Calculated properties

Pb2MgSnSe4 [P2/m]
functional: PBEsol
remark: without LO-TO splitting
ω_max(Γ): 184 cm-1

Ca2MnN2 [C2/m]
functional: HSE06
remark: not the ground state; doubtful
volume: 15.5 A^3/atom

AlPbO3 (aluminum lead oxide) [P-31m], -0.5% [11-20] uniaxial strain
functional: HSE06
theoretical electronic band gap: 1.46 eV

dreyerite (BiVO4), +2.25% biaxial strain parallel to (001), zero out-of-plane strain
functional: HISS
wavenumber of the lowest-lying optical phonon at the Brillouin zone centre (negative if imaginary): -74.66 cm-1

HfZrTiN3 (hafnium zirconium titanium nitride) [P-6m2]
functional: PBEsol
enthalpy of formation: -1.81 eV per atom

Pb5SiC2 [R3m]
functional: HSE06
volume: 25.0 A^3/atom

BaO2 (barium oxide) [Immm]
functional: PBEsol
remark: without LO-TO splitting
ω_max(Γ): 883 cm-1
measured: BaO2 (I4/mmm): highest zone-centre phonon = 843 cm⁻¹ (powder, Raman)

LiAgZnSiSe4 [I-4]
functional: PET-MAD-S 1.6+D3(BJ) (machine-learned potential)
single-crystal elastic constant C44: 21.21 GPa
ν (Hill average): 0.326
polycrystalline P-wave velocity: 3.999 km s⁻¹
S-wave velocity of the polycrystalline material: 2.033 km s⁻¹
Debye temperature ΘD from the average sound velocity: 239.4 K

LaRh2Si2P [I4/mmm]
functional: HSE06
electronic DOS in a window of about ±0.2 eV centered on the Fermi energy: 0.345 states/eV per atom
GH: 31.73 GPa
Young's modulus E in the Hill approximation: 87.36 GPa
single-crystal elastic constant C11: 206.0 GPa
single-crystal elastic constant C12: 122.0 GPa
single-crystal elastic constant C13: 63.92 GPa

SbO2At [Cmcm], (001)-plane biaxial strain: -1%
functional: optB88-vdW
remark: doubtful: it relaxed to a cell whose proportions differ from the given one's by over 8%
volume: 23.4 A^3/atom

infinite-layer CaCuO2, +3% biaxial strain parallel to (100), zero out-of-plane strain
functional: PET-OMAD-S (machine-learned potential)
remark: without LO-TO splitting
ω_max(Γ): 576 cm-1
measured: CaCuO2 (infinite-layer, P4/mmm): highest zone-centre phonon = 573 cm⁻¹ (film, 300 K, infrared reflectivity)

FeN2 (iron nitride) [Pnnm]
functional: SevenNet-l3i5 (machine-learned potential)
volume: 7.7 A^3/atom

Ba2ZrPtO6 [Fm-3m]
functional: PBEsol
remark: doubtful
direction-averaged hole mass mh (harmonic mean): 1.842 m₀

L10 VRh
functional: PBEsol
volume: 13.2 A^3/atom
measured: volume = 13.58 Å³/atom (diffraction)

Zn2Ge (zinc germanide) [Fm-3m]
functional: HSE06
remark: without LO-TO splitting
ω_max(Γ): 157 cm-1

MgLaAg2Zn2 [P-3m1]
functional: r2SCAN
theoretical density: 6.744 g/cm^3
average distance from each atom to its closest neighbor: 2.791 Å
unit cell dimension a: 4.533 Å
lattice parameter c: 7.054 Å
average of the 10 shortest interatomic distances from the Ag site: 2.973 Å